Simulation summary

Within GGA-PBEsol, Cu2SbS4 in P-3m1 is found to have a mean atomic volume of 19.3 Å³ per atom.

LaCoBe2 in R-3m, No. 166 was studied in r²SCAN+rVV10, where its mean atomic volume equals 15.7 Å³ per atom.

Y2RuRhB4 in P2_1/m, No. 11 was studied in GGA-PBE, where its mean atomic volume equals 12.6 Å³ per atom.

NaAuSe in I4/mmm was studied in r²SCAN+rVV10, where its mean atomic volume equals 28.8 Å³ per atom.

Within r²SCAN, Nb3TcCo2 in Fmm2, No. 42 is found to have a mean atomic volume of 14.7 Å³ per atom.

SrPbTi2O6 in P4mm, No. 99 was studied in HSE, where its mean atomic volume equals 12.3 Å³ per atom.

Sc2PCl2 in P-3m1, No. 164 was studied in r²SCAN+rVV10, where its mean atomic volume equals 21.2 Å³ per atom.

Within r²SCAN, Mg3ZnO4 in I4/mmm, No. 139 is found to have a mean atomic volume of 9.4 Å³ per atom.

CaLa2SnO6 in P2_1/c, No. 14 was studied in r²SCAN, where its mean atomic volume equals 14.3 Å³ per atom.

Within r²SCAN+rVV10, NaCdAs in Pnma is found to have a mean atomic volume of 22.3 Å³ per atom. In experiments on it, the volume is 22.71 Å³/atom (diffraction).

LiB5CH5 in P-1 was studied in r²SCAN, where its mean atomic volume equals 10.3 Å³ per atom.

Ac2Ni2Br in P-6m2, No. 187 was studied in r²SCAN+rVV10, where its mean atomic volume equals 26.4 Å³ per atom.

GeAsTe2I in P3m1 was studied in r²SCAN+rVV10, where its mean atomic volume equals 30.0 Å³ per atom.

Within r²SCAN+U, Li2NiMnO4 in I-4m2, No. 119 is found to have a mean atomic volume of 8.5 Å³ per atom.

Within r²SCAN+rVV10, Ba2TiNbS6 in P-3m1, No. 164 is found to have a mean atomic volume of 23.0 Å³ per atom.

CuSi2P3 in Imm2, No. 44 was studied in HSE, where its mean atomic volume equals 17.9 Å³ per atom.

YOsBeH6 in F-43m, No. 216 was studied in GGA-PBEsol, where its mean atomic volume equals 8.8 Å³ per atom.

Cs3Rb2ThP3 in C2/m, No. 12 was studied in r²SCAN+rVV10, where its mean atomic volume equals 40.7 Å³ per atom.

Au3Zn (R2) was studied in r²SCAN+rVV10, where its mean atomic volume equals 16.3 Å³ per atom. In the lab, it shows a volume of 16.26 Å³/atom (diffraction).

HgZn3O4 in C2, No. 5 was studied in r²SCAN+rVV10, where its mean atomic volume equals 13.2 Å³ per atom.

YAuSn in P6_3mc, No. 186 was studied in r²SCAN, where its mean atomic volume equals 23.5 Å³ per atom. Measurements on it find a volume of 22.87 Å³/atom (diffraction).

NaCl-type indium(II) selenide was studied in r²SCAN, where its mean atomic volume equals 25.2 Å³ per atom.

Mg2Rh in I4/mmm, No. 139 was studied in r²SCAN, where its mean atomic volume equals 16.9 Å³ per atom.

bismutohauchecornite (Bi2Ni9S8) was studied in r²SCAN+rVV10, where its mean atomic volume equals 14.9 Å³ per atom.

Within GGA-PBEsol, B1 zirconium(IV) carbide is found to have a mean atomic volume of 12.7 Å³ per atom. Experimentally, it has a volume of 12.98 Å³/atom (298 K, diffraction).

ScAl2Ge2 in P-3m1 was studied in r²SCAN, where its mean atomic volume equals 19.2 Å³ per atom.

orthorhombic palladium disulfide was studied in optB86b-vdW, where its mean atomic volume equals 19.1 Å³ per atom. As measured, it has a volume of 18.99 Å³/atom (diffraction).

Zn(NH2)F in P212121 was studied in r²SCAN+rVV10, where its mean atomic volume equals 9.3 Å³ per atom.

Within r²SCAN+rVV10, AcGaO in Cmcm is found to have a mean atomic volume of 23.2 Å³ per atom.

AuAsTe in P2_13, No. 198 was studied in r²SCAN+rVV10, where its mean atomic volume equals 23.7 Å³ per atom.

Within r²SCAN+rVV10, CaI3(SCN) in P2_1/m, No. 11 is found to have a mean atomic volume of 32.5 Å³ per atom.

antimony telluride iodide in P3m1, No. 156 was studied in r²SCAN+rVV10, where its mean atomic volume equals 36.4 Å³ per atom. When SbTeI (C2/m) is measured, the volume is 34.63 Å³/atom (diffraction).